{"formula": "Li2CoCl4", "sg": "Cmmm", "case": "under uniaxial strain of +1% in the [010] direction", "xc": "DFT (PBE)", "magnetic moment per atom [μ_B/atom]": 0.43, "expt.": "unstrained Li2CoCl4 (Cmmm): saturation moment per atom = 0.34 μB (powder, in a saturating field, 2.5 K, SQUID magnetisation at 70 kOe)"}
{"formula": "cubic nickel chromite", "case": "under biaxial strain of +1.5% in the (001) plane", "xc": "optB88-vdW", "magnetic moment per atom [μ_B/atom]": 0.57, "expt.": "unstrained NiCr2O4 (spinel, Fd-3m): saturation moment per atom = 0.0471 μB"}
{"formula": "vanadium disulfide", "case": "2D slab", "xc": "DFT-LDA", "remark": "doubtful: the smearing may have much effect on the result", "magnetic moment per atom [μ_B/atom]": 0.00}
{"formula": "LiNiMnO4", "sg": "Imma", "xc": "r2SCAN meta-GGA", "magnetic moment per atom [μ_B/atom]": 0.57}
{"formula": "Fe3Co2Mn", "sg": "Cmmm", "xc": "DFT (PBE)", "magnetic moment per atom [μ_B/atom]": 2.17}
{"formula": "MnTi2O4 spinel", "xc": "r2SCAN meta-GGA", "magnetic moment per atom [μ_B/atom]": 0.79}
{"formula": "Mn3SnN", "sg": "P-4m2", "xc": "optB88-vdW", "magnetic moment per atom [μ_B/atom]": 0.00, "expt.": "Mn3SnN (perovskite, Pm-3m): saturation moment per atom = 0.396 μB (ferromagnetic, per Mn atom)"}
{"formula": "MnNi2Al", "sg": "Fm-3m", "xc": "DFT (PBE)", "magnetic moment per atom [μ_B/atom]": 1.01}
{"formula": "MnP2GeS6", "case": "2D slab", "xc": "DFT (PBEsol)", "magnetic moment per atom [μ_B/atom]": 0.50}
{"formula": "CoF", "sg": "Fm-3m", "case": "at 10 GPa", "xc": "DFT-LDA", "magnetic moment per atom [μ_B/atom]": 1.08}
{"formula": "RuBiFe2O6", "sg": "R3", "xc": "DFT (PBEsol)", "remark": "not the ground state", "magnetic moment per atom [μ_B/atom]": 0.69}
{"formula": "Mn2S3O8", "sg": "C2/c", "xc": "r2SCAN meta-GGA", "magnetic moment per atom [μ_B/atom]": 0.00}
{"formula": "Ru2CoAg", "sg": "Pmmm", "xc": "LAK", "magnetic moment per atom [μ_B/atom]": 1.39}
{"formula": "NaNdO2", "sg": "I41/amd", "xc": "r2SCAN meta-GGA", "magnetic moment per atom [μ_B/atom]": 0.75}
{"formula": "Zn3NiBr8", "case": "sheet", "xc": "r2SCAN meta-GGA", "magnetic moment per atom [μ_B/atom]": 0.17}
{"formula": "Mn2Fe2N", "sg": "Cmmm", "xc": "DFT (PBE)", "magnetic moment per atom [μ_B/atom]": 1.78}
{"formula": "Mo3Mn3IrCo", "sg": "Pm", "case": "lattice parameters set to Mo3Mn3IrPt values", "xc": "DFT-LDA", "magnetic moment per atom [μ_B/atom]": 0.18}
{"formula": "CoPd", "sg": "Pm-3m", "case": "lattice parameters set to CoFe values", "xc": "DFT (PBEsol)", "magnetic moment per atom [μ_B/atom]": 1.07, "expt.": "unstrained CoPd (phase not stated): saturation moment per atom = 1.16 μB"}
{"formula": "FeRu", "sg": "R-3m", "xc": "DFT (PBEsol)", "remark": "not the ground state", "magnetic moment per atom [μ_B/atom]": 0.78}
{"formula": "MnRhNiSn", "sg": "F-43m", "case": "under biaxial strain of +3% in the (111) plane", "xc": "DFT-LDA", "magnetic moment per atom [μ_B/atom]": 1.04, "expt.": "unstrained MnRhNiSn (L2_1 Heusler, Fm-3m): saturation moment per atom = 1.01 μB"}
{"formula": "Co3PdB2", "sg": "Fmm2", "case": "opposite spins on successive (100) layers", "xc": "RPBE", "magnetic moment per atom [μ_B/atom]": 0.00}
{"formula": "CrTiN2", "sg": "P4/mmm", "xc": "DFT-LDA", "magnetic moment per atom [μ_B/atom]": 0.60}
{"formula": "lithium manganese phosphate", "sg": "R-3", "xc": "DFT (PBEsol)", "remark": "not the ground state", "magnetic moment per atom [μ_B/atom]": 0.71}
{"formula": "cobalt titanate", "sg": "R-3", "case": "under biaxial strain of +3% in the (10-10) plane", "xc": "PBE+U", "magnetic moment per atom [μ_B/atom]": 0.60}
{"formula": "cubic Laves phase YCo2", "sg": "Fd-3m", "xc": "DFT (PBEsol)", "remark": "doubtful", "magnetic moment per atom [μ_B/atom]": 0.56, "expt.": "YCo2 (amorphous): saturation moment per atom = 1.07 μB (approximate, moment per Co atom)"}
{"formula": "AlMoCo4", "sg": "F-43m", "xc": "DFT (PBEsol)", "magnetic moment per atom [μ_B/atom]": 0.14}
{"formula": "TaFe3", "sg": "Fm-3m", "xc": "WC", "magnetic moment per atom [μ_B/atom]": 1.27}
{"formula": "Mn2NiMgAl4", "sg": "Pmmm", "xc": "DFT (PBE)", "magnetic moment per atom [μ_B/atom]": 0.56}
{"formula": "Co3Ni5B4", "sg": "Amm2", "case": "under biaxial strain of -3% in the (001) plane", "xc": "rSCAN", "magnetic moment per atom [μ_B/atom]": 0.40}
{"formula": "ReCrO4", "sg": "Immm", "case": "+2.25% [001] uniaxial strain, lateral dimensions fixed", "xc": "DFT (PBE)", "magnetic moment per atom [μ_B/atom]": 0.00}
{"formula": "GdCo8P5", "sg": "Pmmn", "xc": "PBE+U", "magnetic moment per atom [μ_B/atom]": 0.55}
{"formula": "Ca2CoAsO6", "sg": "C2/m", "xc": "PBE+U", "magnetic moment per atom [μ_B/atom]": 0.00}